DFT results

We ran DFT (r2SCAN) on Na5NiO2S (space group P4/mmm) and found that its ΔEf is -1.24 eV atom⁻¹.

We ran hybrid DFT (HSE06) on monoclinic Na₃Al₂P₃O₁₂ (space group Cc, #9) and found that its ΔEf is -2.59 eV atom⁻¹.

We ran optB86b-vdW on monoclinic NaSbO₃ (sodium antimonate) (space group C2/m, #12) and found that its ΔEf is -1.69 eV atom⁻¹.

We ran DFT (r2SCAN) on tetragonal NiSr₃O₅ (space group I4/mcm, #140) and found that its ΔEf is -2.28 eV atom⁻¹.

We ran hybrid DFT (HSE06) on tetragonal Cu₂WS₄ (copper tungsten sulfide) (space group I4̄2m, #121) and found that its ΔEf is -0.52 eV atom⁻¹.

We ran hybrid DFT (HSE06) on orthorhombic MgLu₂BaO₅ (space group Pnma, #62) and found that its ΔEf is -3.21 eV atom⁻¹.

We ran r2SCAN+rVV10 on rhombohedral Ag₂PtPd (space group R3̄m, #166) and found that its ΔEf is -0.08 eV atom⁻¹.

When Lu2O2Se (space group P-3m1) is calculated with DFT-PBE, the ΔEf is -3.01 eV atom⁻¹.

We ran DFT (r2SCAN) on tetragonal Be₃P₂ (beryllium phosphide) (space group P4̄m2, #115) and found that its ΔEf is -0.32 eV atom⁻¹.

We ran DFT-PBE on orthorhombic EuLiTe (space group Pnma, #62) and found that its ΔEf is -1.04 eV atom⁻¹.

We ran r2SCAN+rVV10 on tetragonal CuMn₂RbAs₂ (space group P4/nmm, #129) and found that its ΔEf is -0.42 eV atom⁻¹.

We ran HSE06+D3 on fluorite-type manganese difluoride and found that its ΔEf is -2.92 eV atom⁻¹. Experiment gives MnF2 (P42/mnm) a formation enthalpy of -190 kcal/mol (298 K).

We ran DFT (r2SCAN) on Li2CoF4 (space group P1) and found that its ΔEf is -2.73 eV atom⁻¹.

We ran DFT (r2SCAN) on NiPtZn2 (space group P4/mmm) and found that its ΔEf is -0.42 eV atom⁻¹.

When rhombohedral NiNa₄OF₄ (space group R3̄m, #166) is calculated with r2SCAN+U, the ΔEf is -2.54 eV atom⁻¹.

We ran DFT (r2SCAN) on cubic W₃P (space group Pm3̄n, #223) (no spin) and found that its ΔEf is 0.25 eV atom⁻¹.

We ran DFT (r2SCAN) on tetragonal MnMg₂H₇ (space group P4̄2₁m, #113) and found that its ΔEf is -0.21 eV atom⁻¹.

We ran hybrid DFT (HSE06) on monoclinic KHAs₂O₆ (space group C2, #5) and found that its ΔEf is -1.29 eV atom⁻¹.

We ran DFT (r2SCAN) on monoclinic Mo₂FeCoN₄ (space group P2₁/m, #11) and found that its ΔEf is -0.38 eV atom⁻¹.

We ran hybrid DFT (HSE06) on orthorhombic MnCsO₂ (space group Pnma, #62) and found that its ΔEf is -1.59 eV atom⁻¹.

We ran DFT (r2SCAN) on tetragonal MnCoO₄ (space group P4̄2₁m, #113) and found that its ΔEf is -1.54 eV atom⁻¹.

We ran DFT (r2SCAN) on trigonal Y₂CeAs₃ (space group P3̄m1, #164) and found that its ΔEf is -1.79 eV atom⁻¹.

We ran DFT (r2SCAN) on Ba3WB2O9 (space group Cm) and found that its ΔEf is -2.85 eV atom⁻¹.

When Ca4Ga3 (space group P4/nmm) is calculated with DFT (r2SCAN), the ΔEf is -0.39 eV atom⁻¹.

When cubic CaPbF₆ (calcium hexafluoroplumbate) (space group Fm3̄m, #225) is calculated with DFT (r2SCAN), the ΔEf is -2.90 eV atom⁻¹.

We ran DFT (r2SCAN) on rhombohedral Co₁₂CaB₆ (space group R3̄m, #166) and found that its ΔEf is -0.19 eV atom⁻¹.

When monoclinic H₆Si₂O (space group P2₁, #4) is calculated with r2SCAN+D4, the ΔEf is -0.46 eV atom⁻¹.

When cubic IrBaNaH₆ (space group F4̄3m, #216) is calculated with DFT (r2SCAN), the ΔEf is -0.63 eV atom⁻¹.

When byströmite (magnesium antimonate) is calculated with DFT-PBE, the ΔEf is -1.70 eV atom⁻¹. Measurements on it find a formation enthalpy of -1743 kJ/mol, or -2.007 eV/atom (bystromite (tetragonal), powder, 298.15 K, high-temperature oxide melt solution calorimetry).

When orthorhombic ordered Mg₀.₅Cd₀.₅Se (space group Cmmm, #65) is calculated with r2SCAN+rVV10, the ΔEf is -1.04 eV atom⁻¹.

We ran DFT (r2SCAN) on LaPt2Al3 (space group C2/m) and found that its ΔEf is -1.10 eV atom⁻¹.

When tetragonal AgTi (space group P4/nmm, #129) is calculated with DFT (r2SCAN), the ΔEf is 0.01 eV atom⁻¹.